Simulation summary

formula  symmetry  system  method  remark  result  experimental value
NaBZrO4  I-4, No. 82  -  HISS  -  calculated bandgap 6.71 eV  -
MgHg4Se2Te3  R3m, No. 160  -  AM05  -  E_f -0.31 eV per atom  -
intermetallic Sr2AgZn  Fm-3m, No. 225  -  LDA  -  volume 26.7 Å³/atom  -
Sn2Pb3Se2Te3  R3m, No. 160  -2.4% uniaxial deformation along [1-100]  LDA  -  volume 29.1 Å³/atom  -
Zr3O2S  P63/mmc, No. 194  -  HSE06  -  calculated bandgap 0.00 eV  -
PbGeSi2O8  Immm, No. 71  -  PET-OMAD-S (machine-learned potential)  -  bulk modulus B 225 GPa  -
intermetallic HfZr4Ag  P4/mmm, No. 123  -  r²SCAN  -  a-axis lattice constant 3.193 angstrom; length of lattice vector c 12.99 angstrom; density ρ 8.169 g/cm³; average nearest-neighbor distance ⟨dNN⟩ 3.103 angstrom  -
Y2Ni4Ge2SbAs  Amm2, No. 38  -  PBEsol  -  E_f -0.75 eV per atom  -
Sc6Al2NO  Fm-3m, No. 225  -  SevenNet-0 (machine-learned potential)  -  bulk modulus B 89 GPa  -
SnTeS4  P2/m, No. 10  -  HSE06  -  calculated bandgap 1.29 eV  -
Al2Te2ClI  P1, No. 1  -  AFQMC  -  cohesive energy (E_coh) 3.338 eV per atom  -
gallium aluminum phosphide GaAl2P3  Cmc21, No. 36  -  r²SCAN  -  calculated bandgap 2.08 eV  -
lonsdaleite Si  -  +2% equibiaxial strain in (11-20)  HSE06  without LO-TO splitting  top zone-centre optical mode 513 cm-1  unstrained Si (4-layer polytype, P63/mmc): highest zone-centre phonon = 516 cm⁻¹ (powder, Raman at room temperature)
indium aluminum antimonide InAl4Sb5  I-4, No. 82  -  HSE06  -  calculated Eg (direct) 1.803 eV  -
intermetallic WIr3  Pm-3m, No. 221  -  PET-OMAD-S (machine-learned potential)  -  longitudinal sound velocity vl (polycrystalline) 5.328 km/s; vt (polycrystal) 3.098 km/s; Debye temperature from elastic constants 421.3 K  -
strontium manganese oxide Sr2MnO3  Immm, No. 71  -1% uniaxial deformation along [010]  PBEsol  -  DOS near EF (about ±0.2 eV) 0.184 states/eV per atom; degree of spin polarisation around EF -24.73 %; highest spin moment of any atom 2.696 Bohr magnetons; E(ε) − E(0) 0.967 meV per atom; uniaxial stress (+ tensile, − compressive) -2.199 GPa  -